Calculated properties

When kesterite Cu2ZnSnSe4 [I-4] (-2% uniaxial strain along [001]) is calculated with HSE06, the calculated minimum direct band gap is 0.749 eV. Experiment gives unstrained Cu2ZnSnSe4 (tetragonal (kesterite or stannite), I-4) a band gap of 0.93 eV (300 K, spectroscopic ellipsometry).